In2GaAlSiTe4 (P1) / HSE06 hybrid DFT / computed VBM–CBM gap: 2.0 eV
Cu2HgTiTe4 (P-42m) / HSE06 hybrid DFT / computed VBM–CBM gap: 1.6 eV
Fe3RuS8 (R-3) / HSE06 hybrid DFT / computed VBM–CBM gap: 2.0 eV
CdTiO3 (Pmc21) / r²SCANh / computed VBM–CBM gap: 3.7 eV; vs measured: CdTiO3 (phase not stated): band gap = 2.8 eV
ZnSnP2 (Pmc21) / G0W0 with spin-orbit coupling / computed VBM–CBM gap: 1.5 eV; vs measured: ZnSnP2 (I-42d): band gap = 1.45 eV (298 K)
Ru2ZnIn4Sn (P42/m) / HSE06 hybrid DFT / computed VBM–CBM gap: 0.5 eV
CaHf4TiCo4PtSb6 (P3m1) / HSE06 hybrid DFT / computed VBM–CBM gap: 0.2 eV
BeB2Se4 (I-4) / HSE06 hybrid DFT / computed VBM–CBM gap: 2.8 eV
Al4V2O11 (P321) / HSE06 hybrid DFT / computed VBM–CBM gap: 4.6 eV
LiBO2 (Pca21) / an optimally tuned hybrid / computed VBM–CBM gap: 11.9 eV; vs measured: LiBO2 (P21/c): optical gap = 7.56 eV (vacuum-UV transmission cutoff)
ordered BaZr0.5Ti0.5O3 (Fm-3m) / B3LYP / computed VBM–CBM gap: 4.1 eV; vs measured: BaZr0.5Ti0.5O3 (alloy, Pm-3m): band gap = 3.3 eV (diffuse reflectance)
Cu2TiSe3 (Pmmn) / HSE06 hybrid DFT / computed VBM–CBM gap: 1.6 eV